Calculations on GeSi2 [I-4m2] (-2.4% uniaxial strain along [001]) with PBEsol yield a volume of 20.6 Å3/atom.

With r2SCAN, we obtain for tetragonal InRu2Y3 [P4/mmm, no. 123] (-1% biaxial strain in the (110) plane) a volume of 21.7 Å3/atom.

With WC, we obtain for monoclinic Cl4CsK2Rb [P2/m, no. 10] a volume of 33.9 Å3/atom.

Calculations on monoclinic Cd2PbSe3SrTe [Pm, no. 6] with PBEsol yield a volume of 30.9 Å3/atom.

With LAK, we obtain for zircon-type LuPO4 [I41/amd] a volume of 11.6 Å3/atom. When LuPO4 (I41/amd) is measured, the volume is 11.44 Å³/atom (298 K, diffraction).

Calculations on In4S2Te3Se [P1] (-1% biaxial strain in the (010) plane) with PBEsol yield a volume of 30.7 Å3/atom.

Calculations on tetragonal TaS (tantalum monosulfide) [I4_1md, no. 109] with optB86b-vdW yield a volume of 15.4 Å3/atom.

Calculations on cubic RbSbF6 (rubidium hexafluoroantimonate) [Fm-3m, no. 225] with PBEsol yield a volume of 25.5 Å3/atom.